Computed values

orthorhombic Na3SbAs2Cl2 (space group No. 42), at 6 GPa
functional: DFT-LDA
calculated bandgap: 0.00 eV

rhombohedral ScGaN2 (scandium gallium nitride) (space group No. 166), (10-10) in-plane biaxial strain of +1%, no out-of-plane cell relaxation
functional: GGA-PBE
calculated bandgap: 1.43 eV

Mn2HgTe3 (space group I-4m2)
functional: PET-OMat-S (machine-learned potential)
remark: not the ground state; without LO-TO splitting
maximum zone-center phonon frequency (no LO-TO splitting): 177 1/cm

rhombohedral Ni-Cu compound Ni3Cu (space group No. 166)
functional: SevenNet-0 (machine-learned potential)
formation enthalpy: 0.03 eV atom⁻¹

Zn2ZrTiO6 (space group C2/m), +1% biaxial strain in the (001) plane
functional: PET-OMat-S (machine-learned potential)
V/N: 13.0 A^3/atom

Sb2SSeTe, sheet
functional: GGA-PBE
remark: doubtful
ionization potential (IP): 5.03 eV

orthorhombic WMo3S8 (tungsten molybdenum sulfide) (space group No. 44), (010) in-plane biaxial strain of +1.5%
functional: PBE+D3(BJ)
hole effective mass mh* harmonically averaged over directions: 0.639 m_0
E_strain: 6.447 meV atom⁻¹
avg. in-plane stress (+ = tension): 4.090 GPa

tetragonal Ru-Fe-Pd compound RuFe2Pd (space group No. 123)
functional: GGA-PBE
remark: not the ground state
V/N: 13.7 A^3/atom

marcasite iron ditelluride
functional: r²SCAN
G_VRH: 80.11 GPa
aggregate Young's modulus Y (VRH): 188.7 GPa
Voigt-Reuss-Hill Poisson ratio ν_VRH: 0.178
vL (polycrystal): 5.014 km s⁻¹
shear sound speed (polycrystalline): 3.140 km s⁻¹

monoclinic Sc2GaN3 (scandium gallium nitride) (space group No. 12), with the lattice vectors of Sc2AlN3
functional: DFT-LDA
mean nearest-neighbour (NN) spacing: 2.121 Å
average distance from the Ga site to its 6 nearest neighbors: 2.131 Å

hexagonal Mn-Co compound MnCo (space group No. 187), [0001] axis strained uniaxially by -3%
functional: GGA-PBEsol
V/N: 9.9 A^3/atom

CrSe2 (space group P-3m1), +1.5% biaxial strain in the (0001) plane
functional: rev-vdW-DF2
calculated bandgap: 0.00 eV
measured: CrSe2 (1H (trigonal prismatic) monolayer, P63/mmc): band gap = 0.75 eV (monolayer, film, nanostructure, scanning tunneling spectroscopy)

rhombohedral La2ZnTiO6 (lanthanum zinc titanate) (space group No. 148)
functional: GGA-PBEsol
a-axis lattice constant: 5.606 Å
c: 13.34 Å
ρ: 6.683 g/cm3
mean nearest-neighbour (NN) spacing: 2.045 Å

monoclinic InSc2BN4 (space group No. 8)
functional: GGA-PBEsol
CBM effective mass: 0.19 m_0

Sn5S9Se, two-dimensional crystal
functional: GGA-PBEsol
a-axis lattice constant: 3.663 Å
length of lattice vector b: 31.68 Å
mean nearest-neighbour (NN) spacing: 2.575 Å
z_max − z_min of the atomic positions: 3.205 Å
shortest bond length from Se to its first coordination sphere: 2.679 Å
largest Se–ligand distance in the first coordination shell: 2.693 Å

tetragonal KNaSe (potassium sodium selenide) (space group No. 129)
functional: GGA-PBEsol
CBM effective mass: 0.28 m_0

Ge2Sb2S5, sheet, on the lattice of Ge2Al2S5
functional: r²SCAN
mean density of states in a window of roughly ±0.2 eV centred on EF: 0.073 states/eV per atom

orthorhombic GaAlAsBi (space group No. 25), +2% uniaxial deformation along [001], cell otherwise fixed
functional: GGA-PBE
mean nearest-neighbour (NN) spacing: 2.610 Å
shortest bond length from As to its first coordination sphere: 2.556 Å
largest As–ligand distance in the first coordination shell: 2.580 Å

monoclinic Sc4InAlN6 (scandium indium aluminum nitride) (space group No. 12), +2% uniaxial deformation along [001], cell otherwise fixed
functional: r²SCAN
calculated bandgap: 1.28 eV

Al4PN3 (space group P-43m)
functional: PET-OMAD-S (machine-learned potential)
hardness (Vickers, empirical estimate): 10.82 GPa
vL (polycrystal): 9.233 km s⁻¹
shear sound speed (polycrystalline): 4.913 km s⁻¹
Debye temperature ΘD from the average sound velocity: 701.3 K

YSc2InN4 (space group I-4m2), +0.75% biaxial strain in the (001) plane
functional: GGA-PBEsol
E_strain: 1.553 meV atom⁻¹
avg. in-plane stress (+ = tension): 2.656 GPa

monoclinic Ag-Cu-Al compound Ag2Cu3Al5 (space group No. 12), applied [001]–[010] shear of +4.5%
functional: GGA-PBEsol
mean density of states in a window of roughly ±0.2 eV centred on EF: 0.217 states/eV per atom
E_strain: 6.028 meV atom⁻¹
shearing stress: 2.812 GPa

monoclinic CdSnGe2O7 (space group No. 5), (001) in-plane biaxial strain of -0.8%
functional: GGA-PBEsol
hole effective mass mh* harmonically averaged over directions: 2.416 m_0
E_strain: 0.892 meV atom⁻¹
avg. in-plane stress (+ = tension): -1.258 GPa

rhombohedral Sn2Ge3Se3Te2 (space group No. 160), [010] axis strained uniaxially by +2.4%
functional: PET-OMAD-S (machine-learned potential)
E_strain: 1.934 meV atom⁻¹
uniaxial normal stress (compression negative): 1.046 GPa